BiSbTe3 in R3m, no. 160
functional: r²SCAN+rVV10
energy offset between the first and second valence bands: 0.97 eV

WNiRhPt in I-4m2, no. 119
functional: DFT-r2SCAN
perceptual lightness L*: 82
CIELAB a*: 2
CIELAB yellow-blue coordinate b*: -5
metric chroma C*_ab: 5

K2SiAs2 in Ibam, no. 72
functional: r²SCAN+rVV10 shifted to the HSE06 gap
RI (long-wavelength limit): 2.46
ion-clamped dielectric constant: 6.05
real part of the complex refractive index at 589 nm: 2.79
birefringence Δn at long wavelengths: 0.397
Δn(589 nm): 0.659
energy at which direct absorption first reaches 1 per micrometre: 2.15 eV

Y2ZrAg in P4/mmm, no. 123
functional: DFT-r2SCAN
Y 4d orbital occupancy per atom: 2.2
centre of gravity of the occupied Y 4d states with respect to the Fermi energy: -1.24 eV
Zr 4d orbital occupancy per atom: 3.1
centre of gravity of the occupied Zr 4d states with respect to the Fermi energy: -0.87 eV
Ag 4d orbital occupancy per atom: 9.8
centre of gravity of the occupied Ag 4d states with respect to the Fermi energy: -5.12 eV

Sc3Te2Se2 in C2/m, no. 12
functional: r²SCAN+rVV10
C46: -0.4 GPa

La3LuZr4O14 in R-3m
functional: DFT-HSE06
calculated smallest valence-to-conduction band separation at the same k-point: 5.14 eV
bandgap calculated with spin–orbit coupling (SOC): 5.09 eV

β-Ni3Sb in Fm-3m
functional: DFT-r2SCAN
volume: 12.6 Å^3/atom
experimental value: Ni3Sb (Pmmn): volume = 13.02 Å³/atom (diffraction)

Sc3HfZn8 in P3m1, no. 156
functional: DFT-r2SCAN
Hf spin moment magnitude (with SOC): 0.57 μB
net spin magnetisation including spin-orbit coupling: 2.20 μB per formula unit

CrCo3Ni12 in P4/mmm, no. 123
functional: DFT-r2SCAN
resistivity–mean free path product along the worst axis: 17.5 ×10⁻¹⁶ Ω m²
degree of spin polarization of the current: 23 %

Cs2BeCl4 in Pnma, no. 62
functional: r²SCAN+rVV10
C11: 30.1 GPa
C12: 11.8 GPa
C13: 12.1 GPa
C22: 33.8 GPa
C23: 9.9 GPa
C33: 31.1 GPa

Nd3EuO4Cl4 in Pmm2, no. 25
functional: r²SCAN shifted to the HSE06 gap
RI (long-wavelength limit): 1.93
ion-clamped dielectric constant: 3.74
real part of the complex refractive index at 589 nm: 1.98
birefringence Δn at long wavelengths: 0.079
Δn(589 nm): 0.118
Abbe no.: 16

Y6MnSn2 in P-62m
functional: DFT-r2SCAN
modulus of rigidity: 35.8 GPa
Young's modulus: 88.8 GPa
Poisson's ratio ν: 0.24
theoretical density: 5.32 g cm⁻³
bulk modulus B: 56.0 GPa
elastic anisotropy index Aᵁ: 0.72

Fe3Ni3Pt2 in Pmmm
functional: DFT-r2SCAN
remark: metallic, and in good metals electrons carry most of the heat
Pugh's ductility index (B/G): 2.23
compressional wave velocity: 5.22 km s⁻¹
shear-wave speed c_s: 2.77 km s⁻¹
average sound velocity: 3.09 km s⁻¹
characteristic Debye temperature Θ: 397 K
κ_L,min: 1.1 W/m·K

Lu5Co4Si14 in P21/c, no. 14
functional: DFT-r2SCAN
average Bader charge of Lu: 1.60 e
average Bader charge of Co: -0.75 e
average Bader charge of Si: -0.36 e

CrPd14Sn in P4/mmm, no. 123
functional: DFT-r2SCAN
N(E_F) with SOC: 1.25 per eV per atom

Sr3Pt4As4 in Pmmm, no. 47
functional: DFT-r2SCAN
modulus of rigidity: 35.2 GPa
Young's modulus: 93.3 GPa
Poisson's ratio ν: 0.33
theoretical density: 9.38 g cm⁻³
bulk modulus B: 85.2 GPa
elastic anisotropy index Aᵁ: 1.1

TaFe2Pt in I-4m2, no. 119
functional: DFT-r2SCAN
position of the reflectivity dip: 540 nm
reflectivity at the dip: 51 %

ZnInMoO4 in Imma
functional: r²SCAN+U
average Bader charge of Zn: 1.34 e
average Bader charge of In: 1.93 e
average Bader charge of Mo: 1.91 e
average Bader charge of O: -1.30 e

La2Rh3InGe4 in P-4m2, no. 115
functional: DFT-r2SCAN
real part of the dielectric constant at a wavelength of 633 nm: 1.2
imaginary relative permittivity (2nk) at 633 nm: 12

La2MnCuN in P4/mmm, no. 123
functional: DFT-r2SCAN
σ_abs/V for a small spherical nanoparticle in water at λ = 400–700 nm: 23 μm²/μm³
σ_abs/V for a small spherical nanoparticle in water at λ = 700–1350 nm: 8.1 μm²/μm³

Y4Sn3 in I-43d
functional: DFT-r2SCAN
σ_abs/V for a small spherical nanoparticle in water at λ = 400–700 nm: 17 μm²/μm³
σ_abs/V for a small spherical nanoparticle in water at λ = 700–1350 nm: 5.3 μm²/μm³

BiCrF5 in C2/c, no. 15
functional: r²SCAN+U
net magnetic moment μ: 0.00 μB/atom

Co3Ni2Ir3 in C2/m, no. 12
functional: DFT-r2SCAN
mean atoms-in-molecules (AIM) basin volume for Co: 9.8 Å^3
mean atoms-in-molecules (AIM) basin volume for Ni: 10.7 Å^3
mean atoms-in-molecules (AIM) basin volume for Ir: 15.9 Å^3

Zr8C2N3 in C2/m, no. 12
functional: DFT-r2SCAN
formation enthalpy: -1.21 eV/atom

MoAs2S in C2/m, no. 12
functional: DFT-r2SCAN
width of the hyperbolic region: 0.29 eV
absorptive part ε_2 of the interband dielectric function averaged from 800 to 2500 nm: 14

La2Ir5Cu5 in Pmmm, no. 47
functional: DFT-r2SCAN
perceptual lightness L*: 82
CIELAB a*: 0.00
CIELAB yellow-blue coordinate b*: 6
metric chroma C*_ab: 6

MgZr2 in Cmcm, no. 63
functional: DFT-r2SCAN
perceptual lightness L*: 80
CIELAB a*: 2
CIELAB yellow-blue coordinate b*: -1
metric chroma C*_ab: 2

RbMnGaF6 in P312, no. 149
functional: r²SCAN+U
Ga–F nearest-neighbor distance: 1.90 Å
Mn–F nearest-neighbor distance: 2.13 Å
Rb–F nearest-neighbor distance: 2.81 Å

K2SrI2Br2 in C2/m
functional: r²SCAN+rVV10
calculated energy band gap: 4.23 eV

BaZn(BO3)F in P-6, no. 174
functional: DFT-r2SCAN
Zn quadrupolar coupling magnitude: 21.1 MHz
highest Zn NQR frequency: 6.34 MHz
electric field gradient V_zz at B: 2.60 ×10²¹ V/m²
EFG asymmetry parameter η at the B site: 0.00
B quadrupolar coupling magnitude: 2.55 MHz
highest B NQR frequency: 1.27 MHz

Hg2Te2Cl in P-1, no. 2
functional: r²SCAN+rVV10
Cl 3p orbital occupancy per atom: 5.7
VBM-referenced center of mass of the occupied Cl 3p partial DOS: -2.79 eV

ScMgRh2 in P4/mmm
functional: DFT-r2SCAN
volume: 15.6 Å^3/atom